Simulation summary

PBE+D3(BJ) run on GaB2As3 (No. 156), Cd_B (site 1 of 4), 1 in 16 (remark: doubtful: it includes the strain energy of another functional's geometry) finished: energy of substitution = 0.98 eV
DFT (PBEsol) run on CdIn2Se4 (No. 111), S_Se, 1 in 16 finished: energy of substitution = -0.08 eV
HSE06@PBE run on ordered Cd0.5Zn0.5Se (No. 156) finished: theoretical largest gap near EF = 1.876 eV, theoretical energy of the lowest unoccupied state relative to the highest occupied state = 1.876 eV [expt.: Cd0.5Zn0.5Se (alloy, F-43m): band gap = 2.1 eV (experimental value quoted from Adachi's 2009 compilation)]
DFT (r2SCAN) run on (10-10)-oriented ThRhGa surface (No. 189), 12.3 Å film finished: theoretical VBM–CBM gap = 0.00 eV
DFT (PBE) run on rhombohedral GaF3, Hg_Ga, 1 in 8 finished: M_tot per cell = 1 Bohr magnetons, maximum site-projected spin moment = 0.279 Bohr magnetons
SevenNet-l3i5 (machine-learned potential) run on SnGe2Te2Se (No. 1) finished: incompressibility = 30 GPa
DFT (r2SCAN) run on (110)-oriented cubic BaCl2 surface, 15.5 Å film (remark: doubtful: it includes the strain energy of another functional's geometry) finished: surface energy = 0.30 J/m^2
DFT (PBEsol) run on AgCu, (001) film, about 9 Å thick, with Ir for the outermost Ag (remark: doubtful: the average over energy may be far from the value at the Fermi level itself, and can even change the other way) finished: average DOS within approximately ±0.2 eV of the Fermi level = 0.663 states/eV per atom
DFT (PBEsol) run on ordered Ge0.5Si0.5O2 (No. 31) finished: formation energy from the elements = -2.26 eV per atom
PET-OMat-S (machine-learned potential) run on YLuN2 (No. 123) finished: V/N = 14.1 Å³/atom
PBE0@PBE run on (010)-oriented alpha-PbO2-type GeO2 surface, 8.1 Å film finished: electron affinity = 5.90 eV
HSE06+D3(BJ) run on (11-20)-oriented ordered In0.25Ga0.5Al0.25Sb surface (No. 156), 11.0 Å film finished: electron affinity = 3.71 eV
DFT (PBEsol) run on LiH (No. 225) finished: me* = 0.27 m_0
DFT (r2SCAN) run on BN (Fmm2), sheet, 3 layers finished: ionization energy = 5.93 eV
DFT (LDA) run on (001)-oriented Ba2IrO4 surface (No. 139), 6.5 Å film finished: average DOS within approximately ±0.2 eV of the Fermi level = 0.478 states/eV per atom
DFT (r2SCAN) run on KAuS (Cmcm), Bi substituting for S, 1 in 8 finished: unit-cell parameter a = 6.390 Å, cell parameter along the b axis = 7.937 Å, unit-cell edge length c = 6.790 Å, average distance from the impurity site to the 2 nearest atoms = 2.655 Å, change in average atomic volume = 4.064 %